Computed values

| compound | space group | case | measured | method | remark | result |
|---|---|---|---|---|---|---|
| L12 Pt3Zn | Pm-3m | - | - | DFT-PBEsol | - | bulk modulus 247 GPa |
| In$_{2}$GaN$_{3}$ (indium gallium nitride) | P$\bar{3}$m1 | - | - | WC | - | theoretical band gap 0.42 eV |
| potassium tetrabromopalladate(II) | P4/mmm | under uniaxial strain of +2% in the [001] direction | unstrained K2PdBr4 (P4/mmm): volume 33.79 Å³/atom (diffraction) | DFT-PBEsol | - | volume 33.5 Å³/atom |
| LaTe | Fm-3m | on the lattice of InTe | - | DFT-PBEsol | - | mean distance to the nearest neighbour 3.081 Å; mean distance from the La site to its 6 nearest neighbours 3.081 Å |
| rock-salt lanthanum monosulfide | Fm$\bar{3}$m | +2% (001) biaxial strain | unstrained LaS (Fm-3m): band gap 0 eV (a metal, no gap) | optB88-vdW | - | theoretical band gap 0.00 eV |
| Ti$_{2}$CAs | R$\bar{3}$m | - | - | DFT-PBEsol | - | formation energy -0.89 eV/atom |
| TaZrC$_{2}$ (tantalum zirconium carbide) | P$\bar{4}$m2 | - | - | DFT (r2SCAN) | - | phonon-limited resistivity at 300 K 17.8 μΩ cm |
| Ruddlesden-Popper Sr2TiO4 | I4/mmm | -1% biaxial strain in the (001) plane | unstrained Sr2TiO4 (I4/mmm): band gap 3.25 eV (powder, photoelectrochemical photocurrent spectrum) | DFT (r2SCAN) | - | theoretical band gap 2.50 eV |
| hcp Hf | P63/mmc | -1% biaxial strain in the (0001) plane | - | PET-OMat-S (machine-learned potential) | - | energy relative to the unstrained cell 2.824 meV/atom; mean in-plane stress, positive in tension -2.046 GPa |
| Mg2Si | Fm-3m | -1.2% uniaxial strain along [111] | - | DFT-PBEsol | - | lowest optical phonon at the zone centre (negative if imaginary) 260.0 cm⁻¹ |
| rock-salt titanium carbide | - | (001) in-plane biaxial strain of +2.4%, no out-of-plane cell relaxation | - | DFT (r2SCAN) | - | resistivity times mean free path, ρλ (along c) 23.93 10⁻¹⁶ Ω m²; energy relative to the unstrained cell 22.10 meV/atom; mean in-plane stress, positive in tension 13.66 GPa |
| TiMoN | I-4m2 | - | - | DFT-PBE | - | theoretical band gap 0.00 eV |
| CdZnSe2 | P-4m2 | at 6 GPa | CdZnSe2 (alloy, F-43m) at ambient pressure: band gap 2.1 eV (experimental value quoted from Adachi's 2009 compilation) | HSE06@PBE | - | theoretical band gap 2.01 eV |
| V$_{3}$N (vanadium nitride) | P6$_{3}$22 | using the Ni$_{3}$N cell parameters | - | DFT-PBEsol | - | mean distance to the nearest neighbour 1.867 Å; mean distance from the V site to its 2 nearest neighbours 1.867 Å |
| barium monogermanide | Cmcm | - | - | DFT-PBEsol | doubtful | electron-phonon coupling constant λ 0.221; electrons' mean free path at 300 K 8.225 nm |
| AuAgLi2 | Fm-3m | - | - | vdW-DF-cx | - | volume 15.0 Å³/atom |